Simulation summary

SrSnO3 (Imma), at 2.5 GPa / DFT-r2SCAN / volume per atom 13.1 Å³ per atom; vs experiment: SrSnO3 (Pnma) at ambient pressure: volume 13.13 Å³/atom (diffraction)